| Crystal | Space group | System | Functional | Remark | Result | observed |
|---|---|---|---|---|---|---|
| 2H-barium nickelate | - | (11$\bar{2}$0)-plane biaxial strain: +2%, cell clamped out of plane | PBEsol | - | calculated smallest direct gap 1.153 eV | - |
| tetragonal Na$_2$O$_8$IBr | I$\bar{4}$m2 | - | HSE06 | - | calculated smallest direct gap 4.335 eV | - |
| monoclinic PNO$_2$F$_6$ | C2/m | 2 GPa | GW (G₀W₀@r²SCAN) | - | calculated smallest direct gap 9.729 eV | - |
| rhombohedral TaS$_2$H | R3m | - | HSE06+D3(BJ) | - | calculated smallest direct gap 2.742 eV; hole mass (harmonic mean over directions) 0.975 m_e | - |
| monoclinic Sr$_2$AuAsO$_6$ | C2/m | - | HSE06 | - | calculated smallest direct gap 3.264 eV; hole mass (harmonic mean over directions) 2.969 m_e | - |
| Cd3BeS2Te2 | Pm | -1.5% biaxial strain in the (001) plane | PBEsol | - | calculated smallest direct gap 0.306 eV | - |
| triclinic C$_7$H$_6$ClNO$_4$S | P$\bar{1}$ | under uniaxial strain of -0.5% in the [001] direction | GAM | doubtful: the cell may not be fully relaxed | calculated smallest direct gap 2.606 eV | - |
| orthorhombic oxygen difluoride (OF$_2$) | Pnma | - | LDA | - | calculated smallest direct gap 2.322 eV | - |
| C6H16Al2Cl4N2 | P-1 | - | GLLB-SC | - | calculated smallest direct gap 9.259 eV | - |
| rhombohedral NaZn$_4$As$_3$ | R$\bar{3}$m | - | HSE06 | - | calculated smallest direct gap 0.825 eV | - |
| MgCdZn2O4 | Pm | +2% biaxial strain in the (010) plane, other dimensions held | HSE06@PBE | - | calculated smallest direct gap 2.305 eV | - |
| hexagonal PbAt$_2$ | P6$_3$mc | - | RS-DDH | - | calculated smallest direct gap 2.185 eV | - |
| tetragonal Ca$_2$TiGeO$_6$ | I4/m | - | evGW@r²SCAN | - | calculated smallest direct gap 6.204 eV; median energy of the optical transitions 11.34 eV | - |
| orthorhombic BaCu$_2$TiS$_4$ | I222 | - | LDA | - | calculated smallest direct gap 0.672 eV | - |
| Ag7Zr6F31 | R-3 | -0.5% uniaxial strain along [11-20] | r2SCAN | - | calculated smallest direct gap 3.292 eV | - |
| monoclinic Ag$_3$HfF$_7$ | Cm | under uniaxial strain of -1.2% in the [100] direction | HSE06 | - | calculated smallest direct gap 3.442 eV | - |
| HfSn2TiS8 | C2/m | +2.4% biaxial strain in the (001) plane | r²SCANh | - | calculated smallest direct gap 0.825 eV | - |
| orthorhombic Cs$_4$Ag$_2$PAs | Amm2 | biaxially strained by -0.8% in the (100) plane | MGGAC | - | calculated smallest direct gap 1.458 eV | - |
| rhombohedral tellurium trioxide (TeO$_3$) | R$\bar{3}$c | - | revTPSS | - | calculated smallest direct gap 1.733 eV | - |
| tetragonal KMgAsO$_4$ | I$\bar{4}$ | - | TM | - | calculated smallest direct gap 3.970 eV | - |
| trigonal ordered PbSe$_{0.5}$Te$_{0.5}$ | P$\bar{3}$m1 | - | r²SCAN50 | - | calculated smallest direct gap 3.192 eV | PbSe0.5Te0.5 (alloy, Fm-3m): band gap 0.3 eV (300 K, optical gap) |
| Ba2CdSeO6 | Fm-3m | on the lattice of Ba2MgSeO6 | QSGW | - | calculated smallest direct gap 3.385 eV; median energy of the optical transitions 12.40 eV | - |
| rhombohedral AlGa$_4$NP$_4$ | R3m | biaxially strained by -1.5% in the (0001) plane | HISS | - | calculated smallest direct gap 1.314 eV | - |
| monoclinic Cs$_4$BiSbO$_5$ | Cm | - | HSE06 | - | calculated smallest direct gap 3.858 eV; median energy of the optical transitions 8.697 eV | - |
| carbon dioxide-III | - | 4 GPa | HSE06+D3 | - | calculated smallest direct gap 9.417 eV; hole mass (harmonic mean over directions) 2.169 m_e | - |
| hexagonal LuNbN$_2$ | P6$_3$/mmc | - | SCAN+rVV10 | - | calculated smallest direct gap 0.302 eV | - |
| tetragonal Ca$_2$HfTiO$_6$ | I4/m | 1.5 GPa | GW (G₀W₀@r²SCAN) | - | calculated smallest direct gap 4.941 eV | - |
| tetragonal Ba$_2$SrSn$_2$O$_7$ | I4/mmm | 10 GPa | PBEsol | - | calculated smallest direct gap 3.211 eV | - |
| bismuthinite (bismuth sulfide) | - | - | M06 | - | calculated smallest direct gap 2.857 eV | Bi2S3 (Pnma): smallest direct gap 1.7 eV (electrodeposited film) |
| rhombohedral Al$_7$PAs$_2$Sb$_4$ | R3m | 2 GPa | PBEsol | - | calculated smallest direct gap 0.378 eV | - |
| trigonal zinc thiogallate (ZnGa$_2$S$_4$) | P$\bar{3}$m1 | using the ZnIn$_2$S$_4$ cell parameters | MGGAC | - | calculated smallest direct gap 0.847 eV | - |
| monoclinic LiC$_2$Se$_2$ | C2/m | - | evGW0@r²SCAN | - | calculated smallest direct gap 2.022 eV | - |